According to DFT-r2SCAN, cotunnite-type cadmium(II) fluoride has an energy of formation of -2.5 eV per atom. Experiment gives CdF2 (Fm-3m) a formation enthalpy of -700 kJ/mol (298 K, thermochemical tables). According to DFT-HSE06, Mo3Cu (Pm-3n) has an energy of formation of 0.3 eV per atom. At the vdW-DF-cx level, LaPdBi₂ (P4/nmm) (remark: doubtful: it includes the strain energy of another functional's geometry) shows an energy of formation of -0.8 eV per atom. At the RPA@r2SCAN level, V₄NiZn (P4/mmm) shows an energy of formation of -0.1 eV per atom. At the PET-OMat-S (machine-learned potential) level, wurtzite BP (P63mc) shows an energy of formation of -0.4 eV per atom. When BP (cubic, F-43m) is measured, the formation enthalpy is -29 kcal/mol (295 K, from violet phosphorus). According to MACE-MPA-0 (machine-learned potential), LaSn₂Ge₂ (P3̄m1) has an energy of formation of -0.3 eV per atom. According to r2SCAN+rVV10, V₂NiSi₂ (Immm) has an energy of formation of -0.5 eV per atom. According to RPA@r2SCAN, MgK₂ZnH₆ (Fm3̄m) has an energy of formation of -0.2 eV per atom. According to MACE-MPA-0 (machine-learned potential), ScInAl2N4 (C2/m) has an energy of formation of -1.0 eV per atom. According to SevenNet-l3i5+D3(BJ) (machine-learned potential), MgAu2F8 (C2/m) has an energy of formation of -1.7 eV per atom. According to DFT (LDA), Ca4Mg4SnGe3 (I4mm) has an energy of formation of -0.6 eV per atom. At the DFT-HSE06 level, ZrCuIn (P6₃/mmc) (remark: doubtful: it includes the strain energy of another functional's geometry) shows an energy of formation of -0.3 eV per atom. According to SOGGA, In₂Ga₃As₃Sb₂ (R3m) has an energy of formation of -0.1 eV per atom. According to AM05+SOC, NaAu3ZrTe4 (P-43m) (remark: doubtful: it includes the strain energy of another functional's geometry) has an energy of formation of -0.4 eV per atom. At the RPA@r2SCAN level, SrZrNi₂ (P4/mmm) shows an energy of formation of -0.1 eV per atom. At the r2SCAN+D3(BJ) level, RhInBr6 (C2) shows an energy of formation of -1.0 eV per atom.